Task: estimate the DFT-LDA result for Bi substituting for Sb in InAlPSb (space group P3m1) (11.1% Bi).
Answer: N(E) within ~0.4 eV of E_F 0.141 states/eV per atom

Q: What does DFT (PBEsol) give for a (110) thin film of silver bromide (AgBr) (roughly 14 Å in thickness, outermost Ag sites occupied by Cs)?
A: The work function φ is 6.6 eV.

Task: estimate the DFT (PBEsol) result for a neutral vacancy on the As sublattice (site 2 of 4) in monoclinic In5Ga2P3As4 (space group Cm, monoclinic) (42-atom cell, μ_i = μ_i(pure element)) (remark: doubtful).
Answer: defect formation enthalpy ΔH_f 2.0 eV

Task: estimate the HSE06 hybrid DFT result for Sb substituting for Si in Zr5Si3 (space group P-31m) (1 in 18).
Answer: ΔE_sub 0.4 eV

Q: What does HSE12 give for tetragonal BaMgPt2In (space group I-4m2, tetragonal)?
A: The N(E) within ~0.4 eV of E_F is 0.387 states/eV per atom.

Q: What does r2SCAN+rVV10 give for a Pd-for-Rh substitution in tetragonal RhIn2 (space group P4/mmm, tetragonal) (substitution level 1/8)?
A: The ΔE_sub is 0.1 eV.

Q: What does PBEsol+DMFT give for Cr substituting for V in Ca3VN3 (space group Cmcm) (1 in 4)?
A: The largest screened d-shell local moment in the paramagnetic phase is 1.015 μ_B and the max. d-shell μ_inst is 1.826 μ_B.

Task: estimate the SOGGA result for the tetragonal Ir4CuAl5(110) surface (space group P4/mmm, tetragonal) (d_slab = 4.2 Å).
Answer: calculated band gap 0.0 eV

Q: What does DFT (PBEsol) give for triclinic SrGe2O5 (space group P-1, triclinic)?
A: The ΔH_f is -2.2 eV atom⁻¹.

Task: estimate the HSE06 hybrid DFT result for the tetragonal ordered CoGa0.2Al0.8(110) surface (space group P4/mmm, tetragonal) (d_slab = 8.0 Å).
Answer: calculated band gap 0.0 eV

Task: estimate the r2SCAN meta-GGA result for IrSbP (space group P21/c).
Answer: calculated minimum direct energy gap 1.145 eV

Q: What does PET-OMat-S (machine-learned potential) give for neutral Te on the Mo site (next to 5 S and 1 Te) in monoclinic WMoS3Te (space group Pm, monoclinic) (24-atom cell, μ_i = μ_i(pure element)) (remark: doubtful: it includes the strain energy of another functional's geometry)?
A: The defect formation enthalpy ΔH_f is 5.9 eV.

Q: What does r2SCAN-L give for the tetragonal Zr4IrGa(100) surface (space group I422, tetragonal) (d_slab = 16.5 Å) (remark: doubtful: it includes the strain energy of another functional's geometry)?
A: The surface energy γ is 1.9 J/m².

Q: What does r2SCAN meta-GGA give for a neutral vacancy on the Hf sublattice in cubic Hf2Ru6C (space group Fm-3m, cubic) (cell size N_atoms = 36)?
A: The N(E) within ~0.4 eV of E_F is 1.006 states/eV per atom.

Q: What does r2SCAN meta-GGA give for a Cd-for-Ga substitution in monoclinic Y3Pd4Ga4 (space group C2/m, monoclinic) (substitution level 1/12)?
A: The ΔE_sub is 0.8 eV.

Task: estimate the DFT (PBEsol) result for a Bi-for-W substitution in hexagonal ZnWN2 (space group P63mc, hexagonal) (substitution level 1/8).
Answer: ΔE_sub 8.3 eV

Q: What does HSE03 give for the monoclinic V8Mo4Cr(100) surface (space group C2/m, monoclinic) (d_slab = 8.5 Å)?
A: The work function φ is 3.9 eV.

Task: estimate the LAK result for SrCaTa2N2O4 (space group Pm) (remark: doubtful: it includes the strain energy of another functional's geometry).
Answer: ΔH_f -2.7 eV atom⁻¹

Q: What does r2SCAN meta-GGA give for a Ge-for-Ga substitution in cubic Fr2RbGaF6 (space group Fm-3m, cubic) (substitution level 1/4)?
A: The ΔE_sub is 3.3 eV.

Q: What does WC give for the tetragonal ordered InP0.2As0.8(100) surface (space group I4/mmm, tetragonal) (d_slab = 7.9 Å) (remark: doubtful: it includes the strain energy of another functional's geometry)?
A: The surface energy γ is 0.6 J/m².

Task: estimate the HSE12s result for the hexagonal La3Ir2PtSn3(10-10) surface (space group P-62m, hexagonal) (d_slab = 13.0 Å) (remark: doubtful: it includes the strain energy of another functional's geometry).
Answer: surface energy γ 1.1 J/m²

Task: estimate the r2SCAN meta-GGA result for monoclinic Pd8SbP2 (space group C2/m, monoclinic).
Answer: min. internuclear distance 2.342 Å

Task: estimate the r2SCAN meta-GGA result for SrLa3Au4 (space group P4/mmm).
Answer: N(E) within ~0.4 eV of E_F 0.746 states/eV per atom

Task: estimate the MGGAC result for the cubic TaIrZn2(110) surface (space group F-43m, cubic) (d_slab = 13.1 Å) (remark: doubtful: the cells may differ in a second way, such as a distortion that only some of them made, so their differences needn't come from the stated change).
Answer: work function φ 4.8 eV

Q: What does mTASK give for a Bi-for-Sb substitution in monoclinic BaSbAs2 (space group C2/m, monoclinic) (substitution level 1/8)?
A: The N(E) within ~0.4 eV of E_F is 0.036 states/eV per atom.

Q: What does MACE-MPA-0 (machine-learned potential) give for an Au-for-Co substitution in cubic Mn2CoGe (space group F-43m, cubic) (substitution level 1/8)?
A: The ΔE_sub is 1.7 eV.

Task: estimate the MACE-MPA-0 (machine-learned potential) result for monoclinic copper tungstate (CuWO4) (space group P21/c, monoclinic) (remark: not the ground state).
Answer: cell volume per atom 11 Å^3/atom
Measurements on CuWO4 (P-1) find a volume of 11.02 Å³/atom (diffraction).

Q: What does DFT (PBEsol) give for Ag2HgGeSOTe2 (space group P1)?
A: The VRH shear modulus G is 10.17 GPa, the Young's modulus E in the Hill approximation is 28.63 GPa, the highest Gamma-point phonon wavenumber of the calculated cell is 631.3 cm^-1, the ν_H is 0.408, the speed of sound (longitudinal, polycrystalline) is 3.029 km s⁻¹ and the v_t (polycrystal) is 1.195 km s⁻¹.

Task: estimate the r2SCAN meta-GGA result for Rh2Ir3Pt3 (space group C222).
Answer: density ρ 19.64 g/cm^3, average distance from each atom to its closest neighbor 2.713 Å, lattice constant a 5.462 Å, cell length b 7.741 Å, lattice parameter c 5.469 Å and average distance between Pt and its 12 nearest neighbours 2.736 Å

Q: What does HSE06 hybrid DFT give for triclinic CaHBr2 (space group P-1, triclinic)?
A: The calculated widest band gap in the vicinity of the Fermi level is 6.415 eV and the calculated occupied-unoccupied gap is 6.415 eV.

Q: What does HSE06 hybrid DFT give for the rhombohedral NaLuSe2(11-20) surface (space group R-3m, rhombohedral) (d_slab = 4.0 Å)?
A: The EA is 2.7 eV.

Q: What does HSE06+D3(BJ) give for a neutral vacancy on the Mo sublattice (site 3 of 3) in trigonal Mo3VS5Se3 (space group P3m1, trigonal) (cell size N_atoms = 36)?
A: The highest spin moment of any atom is 1.125 μ_B.